DFT results

Calculations on LuCoC2 (Amm2, orthorhombic) (+0.75% shear strain between [001] and [010]) with DFT-HSE06 yield a theoretical band gap of 0.00 eV. When unstrained LuCoC2 (Amm2) is measured, the band gap is 0 eV (a metal, no gap).